Calculated properties

| Crystal | Symmetry | Method | Result | lab value |
|---|---|---|---|---|
| monoclinic NaAsS2 | P21/c, No. 14 | GGA-PBE | lattice constant a 5.982 Å; lattice constant b 11.737 Å; lattice constant c 5.643 Å; cell angle β 88.99 degrees | - |
| hexagonal AlSc2 | P63/mmc, No. 194 | HSEsol | lattice constant a 4.855 Å; lattice constant c 6.122 Å | a = 4.888, c = 6.166 Å (Ni2In type, powder, X-ray diffraction) |
| orthorhombic PbTlI3 | Cmcm, No. 63 | rVV10 | lattice constant a 4.668 Å; lattice constant b 15.039 Å; lattice constant c 11.955 Å | a = 4.622, b = 14.871, c = 11.814 Å (295 K, powder X-ray diffraction, on the paper's own axes) |
| B4 ZnO | - | r2SCAN0 | lattice constant a 3.224 Å; lattice constant c 5.174 Å | a = 3.249, c = 5.207 Å (wurtzite, 300 K) |
| Cu4YBa2O8 (Y124) | - | r2SCAN0 | lattice constant a 3.837 Å; lattice constant b 27.291 Å; lattice constant c 3.847 Å | a = 3.868, b = 27.15, c = 3.834 Å (11 K, diffraction, on the paper's own axes) |
| monazite LaPO4 | - | revTPSS | lattice constant a 6.495 Å; lattice constant b 7.106 Å; lattice constant c 8.298 Å; cell angle β 126.31 degrees | a = 6.839, b = 7.075, c = 6.508 Å (monazite, P21/n setting, powder XRD, on the paper's own axes) |
| monoclinic AlCl3 | C2/m, No. 12 | r²SCAN | lattice constant a 5.972 Å; lattice constant b 10.331 Å; lattice constant c 6.370 Å; cell angle β 107.29 degrees | a = 5.914, b = 10.234, c = 6.148 Å (diffraction structure refinement, on the paper's own axes) |
| Heusler SnNiCu2 | - | GGA-PBE | lattice constant a 6.079 Å | a = 5.984 Å (D0_3) |
| karrooite (Ti2MgO5) | - | AM05 | lattice constant a 3.725 Å; lattice constant b 9.720 Å; lattice constant c 10.020 Å | a = 3.745, b = 9.749, c = 9.991 Å (powder XRD, on the paper's own axes) |
| FeGe2 | I4/mcm | revTPSS | lattice constant a 5.821 Å; lattice constant c 4.852 Å | a = 5.911, c = 5.001 Å (C16 type) |
| trigonal ZnMn2As2 | P-3m1, No. 164 | GGA-PBE | lattice constant a 3.978 Å; lattice constant c 6.624 Å | a = 4.099, c = 6.572 Å (diffraction) |
| AlNb4C3 MAX phase | - | HSE | lattice constant a 3.127 Å; lattice constant c 24.116 Å | a = 3.12, c = 24.12 Å (MAX phase) |